Within HSE06 hybrid DFT, TbCo2Si2 in I4/mmm is found to have an electronic density of states near the Fermi level (within about 0.4 eV) of 0.253 states/eV per atom, a spin polarisation of the electronic states near the Fermi level of 4.02 % and a largest atomic spin magnetic moment of 6.054 μB.
Mn2AlGe in I4mm (+2% uniaxial strain along [110]) was studied in HSEsol (remark: doubtful: the average over energy may be far from the value at the Fermi level itself, and can even change the other way), where its electronic density of states near the Fermi level (within about 0.2 eV) equals 0.240 states/eV per atom.
ScGaAl2N4 in Cmmm was studied in DFT (PBEsol), where its reciprocal of the direction-averaged inverse hole effective mass equals 0.595 m0, its Voigt–Reuss–Hill shear modulus equals 158.8 GPa, its Hill-averaged Young's modulus equals 390.3 GPa, its Poisson's ratio (Hill) equals 0.229 and its isotropic aggregate VP equals 9.516 km/s.
Within MS-PBEl, TaPt in P4/nmm is found to have a heat of formation of -0.6 eV atom⁻¹.
Within PET-OMat-S (machine-learned potential), MgScSe2 in R-3m is found to have a minimum optical phonon frequency ω_min at the Γ point (imaginary modes negative) of 125.3 cm^-1.
ScGa2Al2N5 in R3m (+1% biaxial strain in the (0001) plane, other dimensions held) was studied in HSE12, where its minimum optical phonon frequency ω_min at the Γ point (imaginary modes negative) equals 72.04 cm^-1.
Within r2SCAN meta-GGA, LaCuO3 in R-3c is found to have a 300 K lattice-scattering resistivity in the basal plane of 28.07 μΩ-cm, a phonon-limited electrical resistivity ρc at 300 K of 26.73 μΩ-cm, an electron-phonon coupling constant λ of 0.404 and a mean free path of electrons at 300 K of 6.549 nm.
FrNaCuPo2 in I-4m2 was studied in PET-MAD-S 1.6 (machine-learned potential) (remark: doubtful: it relaxed to a cell whose proportions differ from the given one's by over 8%), where its C44 equals 6.16 GPa, its Poisson's ratio (Hill) equals 0.379, its isotropic aggregate VP equals 2.116 km/s, its vt (polycrystal) equals 0.935 km/s and its Debye temperature from elastic constants equals 96.07 K.
PbZn3Te4 in P-43m was studied in HISS+SOC, where its calculated band gap equals 0.6 eV.
NbNiB in P-62m was studied in MACE-MPA-0 (machine-learned potential), where its heat of formation equals -0.5 eV atom⁻¹.
Within DFT (PBEsol), MoAlB4 in P6/mmm (-0.8% uniaxial strain along [1-100]) is found to have an average transverse strain of 0.153 %.
Ta4Pt in I4/m was studied in r2SCAN meta-GGA, where its electronic density of states near the Fermi level (within about 0.4 eV) equals 0.714 states/eV per atom.
Within DFT (PBEsol), TiIrGe in P-6m2 (-1.5% uniaxial strain along [0001]) is found to have a minimum optical phonon frequency ω_min at the Γ point (imaginary modes negative) of 110.1 cm^-1.
HfZrS2Se2 in Cm was studied in rev-vdW-DF2, where its volume equals 24 A^3/atom.
InGaSTe in Pmn21 was studied in DFT (PBEsol), where its bulk modulus B equals 28 GPa.
Experiment gives InVO4 (Cmcm) a volume of 13.53 Å³/atom (diffraction). indium orthovanadate (InVO4) in Cmcm was studied in PET-MAD-S 1.6+D3(BJ) (machine-learned potential), where its volume equals 13 A^3/atom.
vanadium digermanide (VGe2) in P6_222 was studied in r2SCAN meta-GGA, where its heat of formation equals -0.1 eV atom⁻¹.
Within PET-OMat-S (machine-learned potential), Nb5In in P4/mmm (+2.4% biaxial strain in the (001) plane) is found to have a minimum optical phonon frequency ω_min at the Γ point (imaginary modes negative) of 67.71 cm^-1.
Within DFT (PBEsol), La2Au2Zn4InGa in C222 is found to have an electronic density of states near the Fermi level (within about 0.4 eV) of 0.625 states/eV per atom and a highest zone-center phonon frequency of the computed cell of 230.3 cm^-1.
MoRh2 in Cmcm (on the lattice of MoPd2) was studied in WC, where its electronic density of states near the Fermi level (within about 0.2 eV) equals 0.991 states/eV per atom.
Within PBEsol+D3, rubidium magnesium trichloride (RbMgCl3) in Pm-3m (-0.5% biaxial strain in the (110) plane) (remark: without LO-TO splitting) is found to have a highest Γ-point phonon frequency of 303 cm^-1.
Within HSE06 hybrid DFT, SrMgPd2 in R-3m is found to have a Debye temperature from elastic constants of 231.9 K.
Within MACE-MPA-0 (machine-learned potential), Fe5CoAl3Si3 in Imm2 is found to have a vt (polycrystal) of 4.506 km/s and a Debye temperature from elastic constants of 676.2 K.
Au4In7Cu in P-43m was studied in HSE06 hybrid DFT, where its minimum optical phonon frequency ω_min at the Γ point (imaginary modes negative) equals 38.77 cm^-1.
Within DFT (PBEsol), Na7LiO4 in P-43m is found to have a highest zone-center phonon frequency of the computed cell of 378.3 cm^-1.
Si4C3Ge in P-43m (+3% biaxial strain in the (001) plane) was studied in r2SCAN meta-GGA, where its volume equals 13 A^3/atom.
InGe2Te3 in P-3m1 was studied in DFT (PBEsol), where its electronic density of states near the Fermi level (within about 0.2 eV) equals 0.350 states/eV per atom, its Voigt–Reuss–Hill shear modulus equals 26.60 GPa, its Hill-averaged Young's modulus equals 68.47 GPa, its C11 equals 88.86 GPa, its C12 equals 31.64 GPa and its C13 equals 41.29 GPa.
Within HSE06 hybrid DFT, CdZn3Te3Se in Pmm2 is found to have a highest zone-center phonon frequency of the computed cell of 192.8 cm^-1 and an excess enthalpy over a mechanical mixture of Pmm2 CdZn3Se4 and Pmm2 CdZn3Te4 of 18.48 meV/atom.
AcAgOS in P4/nmm was studied in CAM-B3LYP, where its bulk modulus B equals 70 GPa.
Within r²SCAN+rVV10, MgLaNi2As2 in P-3m1 is found to have an electronic density of states near the Fermi level (within about 0.2 eV) of 0.484 states/eV per atom.
Within MS2, Cd2Sn2SSe3 in Pmm2 (on the lattice of Pb2Sn2SSe3) is found to have a calculated band gap of 0.2 eV.
Within HSE06 hybrid DFT, Li2GaRhO4 in P2/m (on the lattice of Li2InRhO4) is found to have a calculated lowest direct bandgap of 3.367 eV.